DFT results

* orthorhombic copper(II) chloride (CuCl2) (Pnnm): r2SCAN+D4 mean atomic volume 21.6 A^3/atom [observed: CuCl2 (C2/m): volume 21.92 Å³/atom (diffraction)]
* rhombohedral potassium cyanate (KOCN) (R3m): r2SCAN meta-GGA mean atomic volume 19.8 A^3/atom
* CsCdTl3 (I4mm): r2SCAN meta-GGA mean atomic volume 35.6 A^3/atom
* thortveitite-type nickel pyroarsenate: r2SCAN+U mean atomic volume 11.6 A^3/atom [observed: Ni2As2O7 (P1): volume 11.44 Å³/atom (295 K, diffraction)]
* orthorhombic NbTaN2 (Pmm2), NSP calculation: r2SCAN meta-GGA mean atomic volume 10.8 A^3/atom
* hexagonal NbNaB4 (P6/mmm): GGA-PBE mean atomic volume 10.4 A^3/atom
* GdFe4P12 (Im-3): r2SCAN meta-GGA mean atomic volume 13.8 A^3/atom [observed: volume 13.93 Å³/atom (diffraction)]
* triclinic Ni2BeF9 (P1): r2SCAN+U mean atomic volume 10.8 A^3/atom